DFT-HSE06 run on GeO3Ti (P4mm, No. 99), at p = 4 GPa finished: unit cell dimension a = 3.712 Å, unit cell dimension c = 4.359 Å, ρ_calc = 4.659 g/cm3, average nearest-neighbor distance ⟨dNN⟩ = 1.891 Å, shortest Ti–neighbor distance in the first coordination shell = 1.687 Å, d_max from Ti to its first coordination shell = 1.687 Å
DFT-PBEsol run on RbAgC2N2 (R-3m) finished: directionally averaged hole effective mass (harmonic mean) = 3.502 m₀, VRH shear modulus G = 1.90 GPa, E_Hill = 5.37 GPa, elastic stiffness coefficient c11 = 9.71 GPa, elastic stiffness coefficient c12 = 5.21 GPa
HSE06+D3(BJ) run on Sr2TeSeS2 (Pm) finished: calculated energy band gap = 0.00 eV
N12 run on BS2SeY4 (Imma, No. 74), Imma configuration, 62% heteroatomic pairs finished: density of states within about 0.4 eV of the Fermi energy = 0.326 states/eV per atom
DFT-r2SCAN run on As4B2Ga3Sb (Cm, No. 8) finished: ρ_calc = 5.458 g/cm3, average nearest-neighbor distance ⟨dNN⟩ = 2.242 Å, unit cell dimension a = 19.96 Å, b-axis length = 3.811 Å, unit cell dimension c = 5.415 Å, angle β between the conventional lattice vectors a and c = 105.5 deg
r2SCAN+D3(BJ) run on C8H7BrO2 (P-1, No. 2), -1% (001) biaxial strain finished: volume per atom = 10.3 Å³/atom; vs measured: unstrained C8H7BrO2 (P-1): volume = 10.70 Å³/atom (173 K, diffraction)
HSE06+D3 run on C2N2S3 (Pnma, No. 62), at p = 4 GPa finished: calculated minimum vertical band gap = 3.659 eV
MACE-MPA-0 (machine-learned potential) run on MgCd5S3Te3 (P3m1) finished: min. optical phonon freq. at Γ (imag. as negative) = 20.98 cm-1
r2SCAN+D3(BJ) run on C2H18CdN2O12S2 (P-1, No. 2), +0.8% (001) biaxial strain finished: strain energy per atom = 0.244 meV per atom, average in-plane stress (tensile positive) = 0.482 GPa
DFT (LDA) run on BaHgSi (P63/mmc) (remark: without LO-TO splitting) finished: highest optical phonon frequency at Γ = 279 cm-1
rVV10 run on CsIrS2 (R3m) finished: calculated minimum vertical band gap = 1.333 eV
DFT-r2SCAN run on Br2Cl2MgNa2 (Cmmm, No. 65) finished: Debye temperature ΘD from the average sound velocity = 241.0 K
TPSS run on Mg-Co-Ga compound Mg2Co3Ga (R-3m, No. 166) (remark: doubtful: it includes the strain energy of another functional's geometry) finished: formation enthalpy = -0.13 eV/atom
PET-MAD-S 1.6 (machine-learned potential) run on CdHgSeTe (P3m1, No. 156) finished: formation enthalpy = -0.43 eV/atom
DFT-HSE06 run on La-Zn-Pb compound La5ZnPb3 (P63/mcm, No. 193), -1.6% (0001) biaxial strain finished: density of states within about 0.4 eV of the Fermi energy = 0.849 states/eV per atom
DFT-PBEsol run on normal spinel Al2MgO4, +1.5% uniaxial strain parallel to [111] finished: reflectance (589 nm) = 8.005 %, refractive index at a wavelength of 589 nm = 1.789, k (589 nm) = 0.000, refractive index at a wavelength of 193 nm = 2.036, k (193 nm) = 0.218; vs measured: unstrained Al2MgO4 (Fd-3m): refractive index = 1.72 (mean index)
DFT-HSE06 run on Pb2SnCdTe4 (R-3m) finished: calculated energy band gap = 0.54 eV
LAK run on CGe9 (I-4, No. 82) finished: calculated energy band gap = 1.03 eV
DFT (LDA) run on Ca2CoZn2 (Immm), on the lattice of Ca2PdZn2 finished: calculated energy band gap = 0.00 eV
DFT-HSE06 run on HgS3Se2Zn4 (Imm2, No. 44), +2.4% (100) biaxial strain, out-of-plane dimension fixed finished: calculated energy band gap = 1.78 eV
r2SCAN+D3(BJ) run on C2HgN2Se2 (C2/m, No. 12), with the lattice vectors of C2HgN2S2 finished: directionally averaged hole effective mass (harmonic mean) = 0.808 m₀
DFT-PBEsol run on CsSrCO3F (P-6m2), -2% biaxial strain in the (11-20) plane finished: volume per atom = 16.8 Å³/atom
DFT-r2SCAN run on C2HfSi (R3m, No. 160), +2.25% uniaxial strain parallel to [0001] finished: mean transverse normal strain = -0.503 %
DFT-r2SCAN run on Rh-Pd compound RhPd (I41/amd, No. 141), uniaxially strained by +3% along [001], zero transverse strain finished: average nearest-neighbor distance ⟨dNN⟩ = 2.726 Å, shortest Pd–neighbor distance in the first coordination shell = 2.726 Å, d_max from Pd to its first coordination shell = 2.768 Å